formula; symmetry; system; experimental value; functional; remark; result
rhombohedral Sn2Zn2SeTe3; R3m, no. 160; -; -; r²SCAN+rVV10; -; average volume per atom 28.5 Å3/atom
tetragonal WNb6Pd; I4/mmm, no. 139; -; -; r²SCAN; -; room-temperature resistivity 22.7 μΩ-cm
orthorhombic MnTe; Cmc2_1, no. 36; -; -; PBEsol+SOC; -; magnetic moment 0.00 μB/atom
trigonal SrCaAu2Ga2; P-3m1, no. 164; -; -; SevenNet-0 (machine-learned potential); -; "shear modulus (VRH average) 15.26 GPa; Hill-averaged Young's modulus 41.35 GPa; C11 87.35 GPa; C12 51.82 GPa; C13 32.80 GPa; C33 48.70 GPa"
cubic La4O; Pm-3m, no. 221; ε_biax = -2.4% in the (110) plane, all other strains zero; -; r²SCAN; -; "electronic density of states near the Fermi level (within about 0.2 eV) 1.015 states/eV per atom; energy relative to the unstrained structure 12.69 meV/atom; avg. in-plane stress (+ = tension) -3.129 GPa"
monoclinic ScAg3As2O8; C2/m, no. 12; external pressure of 6 GPa; -; SevenNet-0 (machine-learned potential); -; lowest Γ-point phonon frequency excluding acoustic modes (imaginary reported as negative) -41.48 cm^-1
monoclinic Ca2MgSe3; Cc, no. 9; -; -; rMS-RPBEl; -; calculated E_gap 3.61 eV
rhombohedral ordered Ga0.5Al0.5N; R3m, no. 160; (0001) plane strained biaxially by +1.2%; -; GGA-PBEsol; -; average volume per atom 11.2 Å3/atom
tetragonal ordered In0.8Al0.2Sb; I-4m2, no. 119; shear strain of +2.25% between the [110] and [001] directions; -; vdW-DF2; -; lowest Γ-point phonon frequency excluding acoustic modes (imaginary reported as negative) 29.94 cm^-1
orthorhombic KCa2TaO5; Immm, no. 71; -; -; HSE; -; lowest Γ-point phonon frequency excluding acoustic modes (imaginary reported as negative) 95.81 cm^-1
rhombohedral Mg3Sc2O6; R3m, no. 160; -; -; r²SCAN; -; average volume per atom 12.1 Å3/atom
Ga2NAs; P3m1; +0.5% biaxial strain in the (0001) plane; -; SCAN; -; average volume per atom 16.8 Å3/atom
orthorhombic PrIrPt; Imma, no. 74; -; -; GGA-PBEsol; -; maximum distance from Ir to its first-shell neighbors 2.692 angstrom
orthorhombic TiTaNb6; Amm2, no. 38; -; -; SevenNet-0 (machine-learned potential); -; formation enthalpy 0.00 eV per atom
delafossite AgAlO2; R-3m; +2.4% biaxial strain in the (10-10) plane; unstrained AgAlO2 (3-layer polytype, R-3m): band gap 3.2 eV (powder, diffuse reflectance); HSE; -; calculated E_gap 2.54 eV
tetragonal SrAg5Cd; I-4m2, no. 119; -; -; SCAN; doubtful: it includes the strain energy of another functional's geometry; formation enthalpy -0.18 eV per atom
CdAg; R-3m; -; CdAg (Pm-3m): resistivity 6.6 μΩ cm (298 K); r²SCAN; -; room-temperature resistivity 4.3 μΩ-cm
tetragonal ordered AlP0.4As0.6; I-4m2, no. 119; -; -; MACE-MPA-0 (machine-learned potential); -; "C44 53.23 GPa; Hill-averaged Poisson ratio 0.311; empirically estimated Vickers hardness 5.812 GPa; vL (polycrystal) 6.676 km s⁻¹; transverse sound velocity vt of the polycrystalline aggregate 3.499 km s⁻¹; elastic Debye temperature θD 414.1 K"
AlB2-type YB2; P6/mmm; -; -; SCAN; -; formation enthalpy -0.62 eV per atom
cubic WMnNiAl; F-43m, no. 216; -; -; r²SCAN; -; "electronic density of states near the Fermi level (within about 0.2 eV) 1.061 states/eV per atom; mean Fermi speed 2.668 10⁵ m/s"
monoclinic Cd2ZnSeSTe; C2, no. 5; -; -; GGA-PBEsol; -; "reciprocal of the direction-averaged inverse hole effective mass 0.166 m₀; shear modulus (VRH average) 18.65 GPa; Hill-averaged Young's modulus 50.17 GPa; maximum zone-centre vibrational frequency of the computational cell 276.5 cm^-1; energy relative to the composition-weighted average of Cd2ZnS2Te and Cd2ZnSe2Te in their Imm2 forms 0.093 meV/atom; Hill-averaged Poisson ratio 0.345"
tetragonal Cu2HgPbS4; I-42m, no. 121; (001) plane strained biaxially by -1%; -; r²SCAN; -; "electronic density of states near the Fermi level (within about 0.2 eV) 0.251 states/eV per atom; energy relative to the unstrained structure 0.828 meV/atom; avg. in-plane stress (+ = tension) -0.596 GPa"
orthorhombic Ta3Ir5; Amm2, no. 38; external pressure of 3 GPa; -; r²SCAN; -; "maximum distance from Ir to its first-shell neighbors 2.875 angstrom; relative volume variation -0.973 %"
tetragonal TiTaAu; P4/nmm, no. 129; -; -; PBEsol+DMFT; doubtful: differences from other cells or methods may come from unequal k-meshes, smearings or other settings; "largest equal-time local magnetic moment of any d shell 1.627 μB; m*/m_band 1.092"
tetragonal LuMgNO; P4/mmm, no. 123; (110) plane strained biaxially by +1%; -; GGA-PBEsol; doubtful; static εr 47.3
wolframite-type ScNbO4; -; -; -; WC; doubtful: it includes the strain energy of another functional's geometry; formation enthalpy -3.32 eV per atom
monoclinic ScBiO3; C2/m, no. 12; -; -; sX-LDA; -; calculated E_gap 3.00 eV
MgZnIn4O8; R3m; -; -; PET-MAD-S 1.6 (machine-learned potential); -; "lowest Γ-point phonon frequency excluding acoustic modes (imaginary reported as negative) 93.14 cm^-1; directionally averaged lattice thermal conductivity κL at 300 K 14.42 W m⁻¹ K⁻¹; κ_lat ⊥ c at 300 K 14.57 W m⁻¹ K⁻¹; κL,c(300 K) 14.13 W m⁻¹ K⁻¹; orientation-averaged phonon thermal conductivity at 300 K for isotopically pure material 14.51 W m⁻¹ K⁻¹"
MgCd3S2Se2; Pm; -; -; HSE; -; bulk modulus 54 GPa
MgGa2SnN4; I-42m; -; -; PET-OMat-S (machine-learned potential); without LO-TO splitting; highest optical phonon frequency at Γ 623 cm^-1
rhombohedral Ga5N2P2Sb; R3m, no. 160; -; -; r²SCAN+SOC; -; average volume per atom 18.0 Å3/atom
orthorhombic SrN6; Fddd, no. 70; -; formation enthalpy 8.8 kJ/mol (298 K); DFT-LDA; doubtful: it includes the strain energy of another functional's geometry; formation enthalpy -0.46 eV per atom